Experimentally, unstrained BN (hexagonal, AA' stacking, P63/mmc) has a highest zone-centre phonon of 1367 cm⁻¹ (infrared spectroscopy). BN (P-6m2) (+1.5% uniaxial strain along [11-20]) was studied in LDA (remark: without LO-TO splitting), where its highest phonon wavenumber at q = 0 (without LO–TO splitting) equals 1376 cm-1.
indium gallium aluminum antimonide (InGaAlSb3) (Imm2, orthorhombic) (uniaxially strained by -0.5% along [001]) was studied in PBEsol (remark: without LO-TO splitting), where its highest phonon wavenumber at q = 0 (without LO–TO splitting) equals 314 cm-1.
GaAl2PAs2 (P3m1, trigonal) (biaxial ε∥ = +0.75%, (0001) plane) was studied in PBE (remark: without LO-TO splitting), where its highest phonon wavenumber at q = 0 (without LO–TO splitting) equals 417 cm-1.
TiGeO4 (Cmmm, orthorhombic) (biaxial ε∥ = -1%, (100) plane) was studied in PBE (remark: without LO-TO splitting), where its highest phonon wavenumber at q = 0 (without LO–TO splitting) equals 794 cm-1.
magnesium zinc oxide (MgZn3O4) (P3m1, trigonal) (biaxial ε∥ = +0.5%, (0001) plane) was studied in PBE (remark: without LO-TO splitting), where its highest phonon wavenumber at q = 0 (without LO–TO splitting) equals 566 cm-1.
intermetallic PbSn (I-4m2, tetragonal) was studied in r2SCAN (remark: without LO-TO splitting), where its highest phonon wavenumber at q = 0 (without LO–TO splitting) equals 102 cm-1.
Within PET-OMAD-S (machine-learned potential), In4AlN2As3 (R3m, rhombohedral) (remark: without LO-TO splitting) is found to have a highest phonon wavenumber at q = 0 (without LO–TO splitting) of 498 cm-1.
Within MACE-MPA-0 (machine-learned potential), Nb2CSi (Pmmn, orthorhombic) (remark: without LO-TO splitting) is found to have a highest phonon wavenumber at q = 0 (without LO–TO splitting) of 528 cm-1.
In the lab, GaAs (P63mc) shows a highest zone-centre phonon of 267 cm⁻¹ (nanostructure, Raman scattering at room temperature). wurtzite GaAs was studied in PBEsol (remark: without LO-TO splitting), where its highest phonon wavenumber at q = 0 (without LO–TO splitting) equals 264 cm-1.
Within PET-OMAD-S (machine-learned potential), In3Al3AsSb5 (Pm, monoclinic) (remark: without LO-TO splitting) is found to have a highest phonon wavenumber at q = 0 (without LO–TO splitting) of 325 cm-1.
indium lithium oxide (InLiO) (P4/mmm, tetragonal) (biaxial ε∥ = +1.5%, (001) plane) was studied in PBE (remark: without LO-TO splitting), where its highest phonon wavenumber at q = 0 (without LO–TO splitting) equals 353 cm-1.
CsCl-type AgY was studied in PBEsol (remark: without LO-TO splitting), where its highest phonon wavenumber at q = 0 (without LO–TO splitting) equals 124 cm-1.
Within LDA, intermetallic GaAlBi2 (P-4m2, tetragonal) (uniaxially strained by -1% along [001]) (remark: without LO-TO splitting) is found to have a highest phonon wavenumber at q = 0 (without LO–TO splitting) of 304 cm-1.
tin antimonide (SnSb) (P4/mmm, tetragonal) (uniaxially strained by +0.75% along [110]) was studied in WC (remark: without LO-TO splitting), where its highest phonon wavenumber at q = 0 (without LO–TO splitting) equals 120 cm-1.
In experiments on ZrSiO4 (zircon, tetragonal, I41/amd), the highest zone-centre phonon is 1008 cm⁻¹ (Raman spectroscopy). Within PBEsol, ZrSiO4 (F-43m, cubic) (remark: without LO-TO splitting) is found to have a highest phonon wavenumber at q = 0 (without LO–TO splitting) of 1049 cm-1.
Ca4Bi2PN (Amm2, orthorhombic) was studied in PET-MAD-S 1.6 (machine-learned potential) (remark: without LO-TO splitting), where its highest phonon wavenumber at q = 0 (without LO–TO splitting) equals 399 cm-1.